formula  symmetry  system  observed  method  remark  result
CdTe (cadmium telluride)  P4_2/mnm  [001], [110] shear strain component = +1.12%  unstrained CdTe (F-43m): hole mass = 0.72 mₑ (of the heavy hole)  BLYP  -  hole eff. mass (directional harmonic avg.) 0.202 mₑ
AuCd5Ga4  R-3m  -  -  DFT-PBEsol  without LO-TO splitting  top zone-centre optical mode 136 cm⁻¹